First-principles data

compound	space group	system	method	remark	result	experiment
zinc-blende Si0.5Ge0.5	-	+2.4% (110) biaxial strain	PET-MAD-S 1.6 (machine-learned potential)	without LO-TO splitting	top optical phonon 403 cm-1	Si0.5Ge0.5 (diamond-type random alloy, Fd-3m): highest zone-centre phonon 490 cm⁻¹ (film, 300 K, Raman scattering)
In3BSb4	I-42m	-	MS-PBEl	-	energy of formation 0.09 eV/atom	-
Bi2VSbO8	I-4	-	r2SCAN+D3(BJ)	doubtful: the cell and its end members may not have kept one structure	energy of mixing from BiVO4 and BiSbO4 in the I41/a structure 13.15 meV/atom	-
Ga2Se2S	Cm	-1.5% (100) biaxial strain	rVV10	-	energy relative to the unstrained cell 3.880 meV/atom; mean in-plane stress, positive in tension -1.825 GPa	-